We ran HISS on monoclinic Cs2TiF4Cl2 (C2/m, no. 12) (at 2 GPa) and found that its lowest optical phonon at the zone centre (negative if imaginary) is 37.62 cm⁻¹.

When β-cristobalite SiO2 (I-42d) (+3.6% shear strain between [110] and [001]) is calculated with r2SCAN (remark: doubtful: two programs disagree under PBEsol), the lattice thermal conductivity along the c axis at 300 K is 10.43 W/(m K). Experiment gives unstrained SiO2 (P3221) a thermal conductivity of 10.4 W/(m K) (along c, 300 K, TPRC recommended value from measurements).

We ran HSE06 on orthorhombic Hf3GeO8 (Pmmm, no. 47) and found that its density is 8.613 g/cm³, its mean distance to the nearest neighbour is 2.011 Å, its lattice constant a is 3.144 Å, its lattice constant b is 6.677 Å, its lattice constant c is 6.761 Å and its mean distance from the Hf site to its 6 nearest neighbours is 2.071 Å.

We ran r2SCAN on Ru4HfSi3 (Im-3m) and found that its volume is 13.4 Å³ per atom.

When trigonal GeSiC (P3m1, no. 156) (at 6 GPa) is calculated with r2SCAN (remark: without LO-TO splitting), the top optical phonon is 769 cm⁻¹.

When orthorhombic cesium silver hafnium selenide (Cs2Ag2HfSe4) (C222, no. 21) is calculated with rev-vdW-DF2 (remark: doubtful), the hole mass (harmonic mean over directions) is 1.032 m_e.

We ran GFN1-xTB (tight binding) on Mo3S3Se2Te (P3m1) (remark: doubtful: it relaxed to a cell whose proportions differ from the given one's by over 8%; without LO-TO splitting) and found that its top optical phonon is 381 cm⁻¹.

When monoclinic lanthanum aluminum selenide (LaAlSe2) (P21/m, no. 11) is calculated with PBEsol (remark: doubtful), the static permittivity is 30.8.

When orthorhombic cobalt gallium boride (Co3Ga2B2) (Cmmm, no. 65) (on the lattice of Co3Al2B2) is calculated with PET-OMat-S (machine-learned potential), the lowest optical phonon at the zone centre (negative if imaginary) is 81.11 cm⁻¹.

We ran HSE06 on hexagonal intermetallic Zr3Rh2AuAl3 (P-62m, no. 189) and found that its computed band gap is 0.00 eV.

We ran r2SCAN on cubic intermetallic AuPdSn (F-43m, no. 216) (on the lattice of AuInSn) and found that its mean distance to the nearest neighbour is 2.876 Å and its mean distance from the Pd site to its 4 nearest neighbours is 2.876 Å.

We ran HSE06 on CaIn3 (Pm-3m) and found that its bulk modulus is 39 GPa.